Calculations on ordered NiGa0.5Al0.5 in P4/mmm (slab: large) with r2SCAN yield a ΔE_H* (r2SCAN) of -0.43 eV, a CH3 adsorption energy (r2SCAN) of 0.83 eV and a difference in adsorption energy (H minus CH3) at the r2SCAN level of -1.26 eV.
Calculations on CuNi3O5 in Cm with r2SCAN yield a B0 of 83 GPa.
With r2SCAN, we obtain for KZnP in P63/mmc a formation enthalpy of -0.59 eV atom⁻¹.
Calculations on the (001) surface plane of strontium hafnate (SrHfO3) in Pnma (against: GaN) with r2SCAN (remark: from the mean of two faces 1.7 eV apart; about 1.9 eV more on a face of like energy) yield a VBM depth below vacuum (semi-local functional) of 5.21 eV and a CBM depth below vacuum (semi-local functional) of 0.43 eV.
With r2SCAN, we obtain for the (001) surface plane of V4Ti5C6 in C2/m a surface energy per unit area of 2.34 J/m^2.
With r2SCAN, we obtain for Al3Fe5Nb4 in R-3m a formation enthalpy of -0.23 eV atom⁻¹.
Calculations on GeSb4S8 in F-43m with r2SCAN yield a net magnetization of 0.00 μB per atom.
With B3LYP, we obtain for ThZn8Cu16Ge7S32 in P-42m a calculated energy gap of 1.71 eV.
Calculations on Hf6YbO10N2 in P1 with r2SCAN yield a volume of 12.2 Å^3/atom.
Calculations on Ta3InCdHgTl2O14 in P-1 with r2SCAN+rVV10 yield a B0 of 169 GPa.
With r2SCAN+D4, we obtain for MoBi2O5Cl2 in C2/m a density of 6.48 g cm⁻³.
Calculations on the (110) surface plane of HfAgCsTe3 in P2_1/m with r2SCAN+rVV10 yield a surface energy per unit area of 0.44 J/m^2.
Calculations on the (010) surface of LaReB4 in Pbam with r2SCAN+rVV10 yield a surface energy per unit area of 2.25 J/m^2.
With r2SCAN, we obtain for Al8Cu4Hf in I4/mmm a volume of 14.4 Å^3/atom.
Calculations on AlVB4 in Cmcm with r2SCAN yield a volume of 8.1 Å^3/atom.
Calculations on NaSr2(SO4)2(OH) in P31 with PBEsol yield a net magnetization of 0.00 μB per atom.
Calculations on V6LuS8 in P-3m1 with r2SCAN yield a B0 of 92 GPa.
Calculations on the (131) surface plane of Zr3Sb in Cmcm with r2SCAN yield a work function of 3.99 eV.
With r2SCAN+rVV10, we obtain for MoNbInO7 in P-3 a modulus of rigidity (G) of 25 GPa and an elastic modulus of 66 GPa.
With r2SCAN, we obtain for the (110) surface of ThRu in Pm-3m a work function of 3.19 eV.
Calculations on Ta10Ir2Ga3 in Pnnm with r2SCAN yield a modulus of rigidity (G) of 110 GPa and an elastic modulus of 282 GPa.
Calculations on Cs5F4 in P-3m1 with r2SCAN yield a density of 4.09 g cm⁻³, an E_hull (compound itself excluded from the hull) of 67 meV/atom, a cohesion energy of 3.24 eV atom⁻¹ and a DOS at EF of 0.15 per eV per atom.
Calculations on Nb32MgBa3O56 in P1 with r2SCAN yield a volume of 12.5 Å^3/atom.
With r2SCAN, we obtain for Si9O4N6 in Cm a B0 of 128 GPa.
Calculations on a neutral selenium vacancy in spinel CdY2Se4 in Fd-3m (selenium-rich environment) with r2SCAN+rVV10 yield a defect formation energy of 3.66 eV.
Calculations on TaAlCaSrO6 in I-4 with r2SCAN yield a formation enthalpy of -3.35 eV atom⁻¹.
Calculations on NaBaAgSiO4 in P-421m with HSE06 yield a calculated energy gap of 3.49 eV.
Calculations on TlCd2O5B in C2/m with r2SCAN (remark: no self-trapped carrier was found) yield a self-trapping energy of the electron polaron of 0.00 eV.
With r2SCAN, we obtain for R-phase bismuth ferrite a largest atomic magnetic moment of 3.75 μB, a μ_0M_s of 0.00 T and an energy gain of the FM state over the most stable alternative spin configuration of -280 meV per magnetic atom. When BiFeO3 (R3c) is measured, the ordered moment is 3.9 μB (for Fe, give or take 0.2, including the spin that spreads onto neighbouring oxygen, at 5 K, by inelastic neutron scattering, on a single crystal). When BiFeO3 (rhombohedral, R3c) is measured, the saturation magnetisation is 0.00616 T (film, weak ferromagnetism, from M-H loop).
With r2SCAN+rVV10, we obtain for AlBe2ZnLiS5 in Cmc2_1 a formation enthalpy of -1.24 eV atom⁻¹.
Calculations on ScSnF5·H2O in Cm with r2SCAN+rVV10 yield a density of 3.34 g cm⁻³, an E_hull (compound itself excluded from the hull) of 33 meV/atom and a cohesion energy of 4.69 eV atom⁻¹.
With r2SCAN, we obtain for TaYSrBaO6 in Pc a density of 6.71 g cm⁻³, an E_hull (compound itself excluded from the hull) of 12 meV/atom and a cohesion energy of 6.74 eV atom⁻¹.